According to r2SCAN, tin on the yttrium site (SnY) in rhombohedral TlYS2 (R-3m, No. 166) (with 25% tin) has a cell parameter a of 4.008 Å, a lattice constant c of 22.48 Å, a mean dopant–neighbour distance over the 6 closest atoms of 2.720 Å and a volume change per atom of -0.583 %.

According to PBE, zinc on the copper site (ZnCu) in orthorhombic copper silver sulfide (Cmcm, No. 63) (with 25% zinc) has a cell parameter a of 3.949 Å, a length of lattice vector b of 6.754 Å, a lattice constant c of 8.947 Å, a mean dopant–neighbour distance over the 3 closest atoms of 2.380 Å and a volume change per atom of 2.992 %.

According to r2SCAN, CaZn3O4 (Amm2) has a cell parameter a of 3.382 Å, a length of lattice vector b of 7.854 Å, a lattice constant c of 8.256 Å, a D_calc of 4.547 g/cm³, an average nearest-neighbor distance of 1.985 Å and a shortest interatomic distance of 1.943 Å.

At the PBEsol level, Hg substituting for Zn in Zn2Al3 (C2/m) (1 in 14) shows a cell parameter a of 4.835 Å, a length of lattice vector b of 14.28 Å, a lattice constant c of 2.790 Å, a mean dopant–neighbour distance over the 12 closest atoms of 2.881 Å and a volume change per atom of 1.527 %.

According to r2SCAN, Au2InGa2 (P63/mmc) has a cell parameter a of 4.216 Å and a lattice constant c of 13.08 Å. In experiments on it, a = 4.21, c = 12.986 Å (single crystal, 293 K, single-crystal X-ray diffraction).

According to PBEsol, boron on the carbon site (BC) in hexagonal ScTaCO (P-6m2, No. 187) (site fraction 1/8) has a cell parameter a of 3.121 Å, a lattice constant c of 10.78 Å, a mean dopant–neighbour distance over the 6 closest atoms of 2.221 Å and a volume change per atom of 0.837 %.

At the PBEsol level, hafnium on the titanium site (HfTi) in tetragonal TiSi3C4 (P-4m2, No. 115) (site fraction 1/4) shows a cell parameter a of 3.147 Å, a lattice constant c of 9.039 Å, a mean dopant–neighbour distance over the 4 closest atoms of 2.115 Å and a volume change per atom of 1.430 %.

According to PBEsol, trigonal GaAlPSb (P3m1, No. 156) has a cell parameter a of 4.088 Å and a lattice constant c of 6.776 Å.